According to DFT (PBE), ScInGa2N4 (space group R3m) has a mean atomic volume of 11.0 A^3/atom.
According to PET-OMAD-S (machine-learned potential), B1 HfN has a mean atomic volume of 11.4 A^3/atom. In experiments on it, the volume is 11.53 Å³/atom (diffraction).
At the DFT-LDA level, BiSb3Se2Te4 (space group R3m, No. 160) (-4.5% biaxial strain parallel to (0001)) shows a mean atomic volume of 28.7 A^3/atom.
At the vdW-DF-cx level, O4SiTi (space group P2_1/c, No. 14) shows a mean atomic volume of 9.2 A^3/atom.
At the PET-OMAD-S (machine-learned potential) level, AsIn5P2Sb2 (space group Cm, No. 8) shows a mean atomic volume of 29.3 A^3/atom.
According to PET-OMat-S+D3(BJ) (machine-learned potential), GdO3Y (space group P3m1, No. 156) (uniaxial strain ε = -2% along [1-100]) has a mean atomic volume of 13.8 A^3/atom.
According to DFT (PBE), AsO10PSb2 (space group C2, No. 5) (uniaxial strain ε = -1.5% along [001]) has a mean atomic volume of 13.3 A^3/atom.
At the GFN1-xTB (tight binding) level, Al5As3P2 (space group Imm2, No. 44) shows a mean atomic volume of 21.5 A^3/atom.
According to DFT-LDA, SnGeSi6 (space group P-42m) has a mean atomic volume of 21.5 A^3/atom.
At the GFN1-xTB (tight binding) level, SiGe7 (space group Amm2) (+2% uniaxial strain along [010]) shows a mean atomic volume of 24.2 A^3/atom.
At the PET-MAD-S 1.6 (machine-learned potential) level, Bi2GaIn (space group P-4m2, No. 115) shows a mean atomic volume of 35.2 A^3/atom.
According to MACE-MPA-0 (machine-learned potential), MgO5Zn4 (space group I-4, No. 82) (-1% biaxial strain parallel to (001)) has a mean atomic volume of 12.3 A^3/atom.
At the DFT (PBEsol) level, AsBr2RbSn2 (space group P-6m2, No. 187) shows a mean atomic volume of 31.1 A^3/atom.
According to PET-OMAD-S+D3(BJ) (machine-learned potential), AsClTi (space group P3m1, No. 156) has a mean atomic volume of 18.4 A^3/atom.
At the DFT (PBE) level, HfMoO5 (space group C2) (at 2 GPa) shows a mean atomic volume of 12.4 A^3/atom.
At the r2SCAN meta-GGA level, CdMoO6Sn (space group P312, No. 149) shows a mean atomic volume of 12.8 A^3/atom.
At the SevenNet-0 (machine-learned potential) level, Ge2HfO6Zr (space group P4/mmm, No. 123) shows a mean atomic volume of 14.0 A^3/atom.
According to DFT (PBEsol), hexagonal Gd2O3 (space group P-3m1) has a mean atomic volume of 13.9 A^3/atom. Experiment gives Gd2O3 (Ia-3) a volume of 15.80 Å³/atom (293 K, diffraction).
According to PET-MAD-S 1.6 (machine-learned potential), Na2Te (space group Fm-3m) has a mean atomic volume of 32.0 A^3/atom. Measurements on it find a volume of 32.42 Å³/atom (diffraction).
According to AM05, Ba2BiO6Ta (space group Pmm2, No. 25) has a mean atomic volume of 17.8 A^3/atom.
At the r2SCAN meta-GGA level, GeSb7Zr4 (space group Pm, No. 6) shows a mean atomic volume of 23.5 A^3/atom.
According to MACE-MPA-0 (machine-learned potential), Al4TaZr (space group Imma, No. 74) has a mean atomic volume of 17.0 A^3/atom.
According to DFT (PBEsol), Ag9BiInSn (space group Amm2, No. 38) has a mean atomic volume of 18.5 A^3/atom.
At the r2SCAN meta-GGA level, HfO6Pb2Ti (space group I4mm, No. 107) (+1% biaxial strain parallel to (100)) shows a mean atomic volume of 13.4 A^3/atom.